Calculations on NbPd [Pmma, No. 51] with DFT-PBEsol yield a density of electronic states g(E) within roughly 0.2 eV on either side of the Fermi level of 0.974 states/eV per atom, a Fermi velocity averaged over the Fermi surface of 3.651 10⁵ m/s, a modulus of rigidity (Hill average) of 67.52 GPa, a modulus of elasticity (Hill average) of 183.2 GPa, a polycrystalline Poisson's ratio ν (Hill average) of 0.356 and a v$_L$ (polycrystal) of 5.375 km s⁻¹.

With DFT-HSE06, we obtain for GdGaAl3 [I4mm] a bulk modulus K of 77 GPa.

With M06-SX, we obtain for Bi$_2$SSe$_2$ [R$\bar{3}$m, No. 166] a computed energy band gap of 1.04 eV.

With DFT-HSE06, we obtain for Pt$_2$Si [I4/mmm, No. 139] (+5.4% [110]/[001] shear strain) a density of electronic states g(E) within roughly 0.2 eV on either side of the Fermi level of 0.204 states/eV per atom, a Fermi velocity averaged over the Fermi surface of 12.45 10⁵ m/s, a total energy per atom referenced to zero strain of 9.906 meV/atom and a shear stress σ$_s$ of 3.801 GPa.

With vdW-DF-cx, we obtain for IrPtVW [Pmmm, No. 47] (at the lattice parameters of VWIrNi) a density of electronic states g(E) within roughly 0.2 eV on either side of the Fermi level of 0.486 states/eV per atom and a Fermi velocity averaged over the Fermi surface of 6.235 10⁵ m/s.

With DFT-r2SCAN, we obtain for Nb7Au [P4/mmm] (at 16 GPa) a V/N of 16.6 Å³/atom.

With r2SCAN+rVV10, we obtain for CoInSi [P2$_1$/m, No. 11] ((010) biaxial strain, ε = +2%) a density of electronic states g(E) within roughly 0.2 eV on either side of the Fermi level of 0.515 states/eV per atom, a total energy per atom referenced to zero strain of 8.256 meV/atom and a mean biaxial stress (tension positive) of 4.157 GPa.

Calculations on brownmillerite Ba$_2$In$_2$O$_5$ ([100] axis strained uniaxially by -1.2%) with B3LYP yield a computed energy band gap of 2.59 eV. Experimentally, Ba2In2O5 (Ima2) has an optical gap of 2.94 eV (at an unstated temperature, by diffuse reflectance spectroscopy, on a polycrystal).

With MACE-MPA-0 (machine-learned potential), we obtain for LaLuO$_6$Y$_2$ [P3m1, No. 156] ((0001) biaxial strain, ε = -1.5%) a V/N of 14.0 Å³/atom.

Calculations on Cd$_2$S$_4$Th [Cmmm, No. 65] with DFT-PBEsol (remark: doubtful: the gap is so narrow that the bands may be crossed or inverted) yield a computed E$_g$^dir of 0.169 eV.

With B3LYP, we obtain for CsScSe$_2$ [R$\bar{3}$m, No. 166] (at the lattice parameters of CsScS$_2$) a computed energy band gap of 2.36 eV.

With DFT-r2SCAN, we obtain for RbSbSn [R3m, No. 160] a wavenumber of the lowest-lying optical phonon at the Brillouin zone centre (negative if imaginary) of 59.23 1/cm, an average lattice thermal conductivity at 300 K of 2.573 W/m-K, a basal-plane (⊥ c) lattice thermal conductivity at T = 300 K of 2.864 W/m-K, a κ$_L$ along the c axis at 300 K of 1.991 W/m-K and an isotopically pure lattice thermal conductivity κ$_{pure}$ at 300 K, averaged over x, y and z of 2.615 W/m-K.

Calculations on Al$_2$InMn [I4/mmm, No. 139] with HISS yield a density of electronic states g(E) within roughly 0.2 eV on either side of the Fermi level of 0.359 states/eV per atom, a spin polarization P close to the Fermi level of -17.29 % and a largest on-site spin moment of 4.416 μB.

With PET-MAD-S 1.6 (machine-learned potential), we obtain for Al$_5$As$_2$P$_2$Sb [R3m, No. 160] a V/N of 23.1 Å³/atom.

Calculations on NaN3 [R-3m] with DFT (LDA) yield a V/N of 13.3 Å³/atom.

Calculations on Co$_4$Ge$_4$NbTa$_3$ [P$\bar{4}$3m, No. 215] with DFT (LDA) yield an E$_{form}$ of -0.60 eV per atom.

With DFT (LDA), we obtain for ZnSnBi2 [R3m] an elastic modulus C$_{13}$ of 24.49 GPa, an elastic modulus C$_{33}$ of 66.39 GPa, an elastic modulus C$_{44}$ of 13.83 GPa, a polycrystalline Poisson's ratio ν (Hill average) of 0.327, a v$_L$ (polycrystal) of 2.901 km s⁻¹ and a transverse elastic wave velocity in the polycrystal of 1.471 km s⁻¹.

Calculations on Co$_4$Ta$_6$TiV [Amm2, No. 38] with r2SCAN-L yield a V/N of 15.0 Å³/atom.

Calculations on As$_2$CaMg$_2$O$_8$ [P$\bar{3}$, No. 147] with DFT-r2SCAN yield a V/N of 14.6 Å³/atom.

With PET-MAD-S 1.6 (machine-learned potential), we obtain for CuS [Fm$\bar{3}$m, No. 225] a highest Γ-point phonon frequency of the simulation cell of 297.4 1/cm.

With PBEsol+DMFT, we obtain for AlCoMn$_2$ [F$\bar{4}$3m, No. 216] a largest local d moment surviving at long times in the paramagnet of 3.168 μB and a largest instantaneous d-shell moment m$_{inst}$ of 3.422 μB.

With r2SCAN+D3(BJ), we obtain for Hf$_5$S$_3$Se$_5$Te$_2$ [P3m1, No. 156] a computed energy band gap of 0.00 eV.

Calculations on AuCuGa$_2$S$_4$ [I$\bar{4}$, No. 82] with HLE17 yield an orientationally averaged effective hole mass (harmonic average) of 0.640 mₑ.

Calculations on ordered Sr$_{0.75}$Ca$_{0.25}$O [Pm$\bar{3}$m, No. 221] with DFT-r2SCAN yield an E$_{form}$ of -3.00 eV per atom.